r²SCAN+rVV10 gives Na2CoBr4 in #65 a cell volume per atom of 26.9 Å³ per atom.

r²SCAN gives MgBe2O3 in Pca21 a net magnetic moment μ of 0.00 μB per atom.

PBE predicts that Mg2Ni3Si Laves phase has a volumetric mass density of 5.25 g/cm^3, an energy relative to competing phases of -36 meV per atom, an E_coh of 4.11 eV per atom and a density of states at the Fermi level of 0.38 per eV per atom.

r²SCAN+rVV10 predicts that Mn2Fe6O11 in P1 has a net magnetic moment μ of 0.00 μB per atom.

PBE gives La4Co3Ni in Pmm2 a cell volume per atom of 22.7 Å³ per atom.

HSE06 predicts that HfI2 in #31 has a calculated smallest direct band-gap energy E_g,dir of 1.07 eV, a volumetric mass density of 6.84 g/cm^3 and an energy relative to competing phases of 68 meV per atom.

HSE06 gives NaZnP in #129 a calculated bandgap of 1.73 eV.

HSE06 gives NiCrO(AsO4) in C2/c a net magnetic moment μ of 0.12 μB per atom.

HSE06 predicts that Bi2CoMnO6 in R3 has a calculated bandgap of 2.10 eV.

PBEsol predicts that AuBe5-type ZrNi5 has a heat of formation of -0.34 eV per atom. Measurements on it find a formation enthalpy of -210 kJ/mol, or -0.362 eV per atom.

r²SCAN+rVV10 gives La3MgC in #221 a calculated bandgap of 0.00 eV.

r²SCAN predicts that Rb2SnI6 in P4/mnc has a net magnetic moment μ of 0.00 μB per atom.

r²SCAN+rVV10 gives MgMn2P2 in #164 a volumetric mass density of 3.77 g/cm^3, an energy relative to competing phases of 21 meV per atom and an E_coh of 3.81 eV per atom.

HSE06 predicts that HfO2 in #29 has a calculated bandgap of 6.09 eV. In experiments on HfO2 (phase not stated), the band gap is 6.0 eV (gate dielectric).

r²SCAN predicts that W4Be2C5 in #166 has a net magnetic moment μ of 0.00 μB per atom.

r²SCAN0 predicts that CsB2F7 in #7 has a cell volume per atom of 16.7 Å³ per atom.